DFT results

At the DFT-r2SCAN level, NbTaNa₂O₆ (Pmm2, #25) (under 12 GPa pressure) (remark: doubtful) shows a minimum Nb–neighbor distance d_min of 1.846 Å.

According to DFT-PBE, anti-CdI2-type Ti₂O (under 2 GPa pressure) has a volume of 12.2 Å3/atom.

At the MACE-MPA-0 (machine-learned potential) level, HfTa2WC4 (R3m) (-3% biaxial strain in the (0001) plane, other dimensions held) shows an energy difference ΔE with respect to the unstrained lattice of 57.36 meV per atom and an average of the two in-plane principal stresses (tension taken as positive) of -29.41 GPa.

According to DFT-PBE, NiAs-type SnAu (+1.5% [0001]/[112̄0] shear strain) has a N(E) within ~0.2 eV of EF of 0.333 states/eV per atom, an average vF of 11.49 10⁵ m/s, an energy difference ΔE with respect to the unstrained lattice of 0.348 meV per atom and a τ_shear of 0.335 GPa.

At the DFT-PBE level, AlInYN₃ (P3m1, #156) shows a CBM effective mass of 0.43 mₑ.

At the r²SCAN+rVV10 level, GaBN₂ (P6̄m2, #187) shows a volume of 12.5 Å3/atom.

According to DFT-PBE, Li2TaNbO6 (P4/m) (at 6 GPa) has a volume of 11.1 Å3/atom.

According to DFT (LDA), VNb₃S₈ (Pmm2, #25) has a N(E) within ~0.4 eV of EF of 0.694 states/eV per atom, a spin polarization near the Fermi level of -2.18 % and a max. atomic spin moment ms of 0.346 μB.

According to MACE-MPA-0 (machine-learned potential), TiFe3N (Pm-3m) (remark: without LO-TO splitting) has a highest Γ-point phonon frequency of 494 1/cm.

According to AM05, In₂Ni (Fm3̄m, #225) has a formation enthalpy of -0.02 eV atom⁻¹.

According to DFT-r2SCAN, Al₃Zr₃C₅ (P6₃/mmc, #194) (under biaxial strain of -3% in the (101̄0) plane) has a N(E) within ~0.4 eV of EF of 0.085 states/eV per atom, an energy difference ΔE with respect to the unstrained lattice of 33.38 meV per atom and an average of the two in-plane principal stresses (tension taken as positive) of -15.26 GPa.

According to EAM (force field), B2 AlFe (+2% [001] uniaxial strain) (remark: without LO-TO splitting) has a highest Γ-point phonon frequency of 264 1/cm.

At the DFT (LDA) level, HgPbS₂ (R3̄m, #166) (under 6 GPa pressure) shows a volume of 20.7 Å3/atom.

At the LAK level, AgCoCu₂ (Pmmm, #47) shows a N(E) within ~0.2 eV of EF of 0.393 states/eV per atom, a spin polarization near the Fermi level of -30.43 % and a max. atomic spin moment ms of 2.121 μB.

According to DFT-HSE06, a two-dimensional crystal of GeSe (in-plane uniaxial ε = +2%, ⊥ shortest lattice translation) has an electron affinity χ of 3.19 eV.

At the DFT-r2SCAN level, MoTi₃CN (Imm2, #44) (+3% [010] uniaxial strain) shows a N(E) within ~0.2 eV of EF of 0.426 states/eV per atom, an energy difference ΔE with respect to the unstrained lattice of 11.11 meV per atom and a σ_uniaxial (tensile > 0) of 8.862 GPa.

According to MACE-MPA-0 (machine-learned potential), PbCu₆Sb (P4/mmm, #123) has an elastic tensor component C44 of 20.94 GPa.

According to DFT-PBE, SnSiC₂ (P4̄m2, #115) (under biaxial strain of +3% in the (110) plane) has a volume of 13.7 Å3/atom.

According to DFT-PBE, a two-dimensional crystal of MnCu₂Br₆ (+1.5% in-plane biaxial strain) has a magnetization M of 0.33 μB per atom.

According to DFT-PBEsol, VSiC₂ (Pm, #6) has a mean first-shell distance at the V site of 2.097 Å.

According to PET-OMAD-S (machine-learned potential), HfSi6C4Ge3 (R3m) has a formation enthalpy of 0.07 eV atom⁻¹.

According to WC, Bi₂K (Fd3̄m, #227) (remark: doubtful) has a N(E) within ~0.2 eV of EF of 0.626 states/eV per atom.

At the LAK level, HfO₂ (Pca2₁, #29) shows a formation enthalpy of -3.93 eV atom⁻¹. Experimentally, HfO2 (phase not stated) has a formation enthalpy of -1140 kJ/mol (298 K).

According to DFT-PBEsol, NaCl-type NaBr (remark: without LO-TO splitting) has a highest Γ-point phonon frequency of 137 1/cm. Experiment gives NaBr (Fm-3m) a highest zone-centre phonon of 135 cm⁻¹ (film, far-infrared transmission).

According to PET-MAD-S 1.6 (machine-learned potential), Zn₃Hf (P6₃/mmc, #194) has a volume of 15.5 Å3/atom.

At the DFT-PBEsol level, Cu₂AuI₃ (P3m1, #156) (-2.4% [112̄0] uniaxial strain) shows a mean transverse strain ε_trans of 0.874 %.

According to WC, cobalt pentlandite (Co₉S₈) (under biaxial strain of +1% in the (001) plane) has a calculated energy band gap of 0.00 eV. In the lab, unstrained Co9S8 (Fm-3m) shows a band gap of 0 eV (metallic, no gap).

According to DFT-r2SCAN, Si₅CGe₄ (R3m, #160) (-1% [0001] uniaxial strain) has a volume of 19.0 Å3/atom.

According to GFN1-xTB (tight binding), zinc-blende SiGe has a volume of 23.1 Å3/atom.

At the HSE06@PBE level, GaF₃ (R3̄c, #167) shows a calculated energy band gap of 7.41 eV. In experiments on GaF3 (R-3c), the band gap is 9.6 eV (rhombohedral).

According to DFT-PBEsol, WBi₂O₆ (Aea2, #41) has a formation enthalpy of -1.79 eV atom⁻¹. Experimentally, WBi2O6 (Pca21) has a formation enthalpy of -1.659 eV/atom (oxide-melt solution calorimetry).

At the DFT (LDA) level, Fe₄NiCo₃ (Im3̄m, #229) (remark: doubtful: it includes the strain energy of another functional's geometry) shows a formation enthalpy of 0.12 eV atom⁻¹.